PbSnS2 (Amm2, orthorhombic), biaxially strained by -1% in the (001) plane
functional: r²SCAN+rVV10
volume: 24.4 Å³ per atom

C4Si (R3m, rhombohedral), under uniaxial strain of -1.2% in the [0001] direction
functional: DFT-r2SCAN
volume: 7.5 Å³ per atom

BaCo4InO7 (F-43m, cubic)
functional: DFT-r2SCAN
volume: 13.1 Å³ per atom

4Hb-tantalum disulphide
functional: rev-vdW-DF2
volume: 19.0 Å³ per atom
observed: TaS2 (Fmm2): volume = 35.06 Å³/atom (diffraction)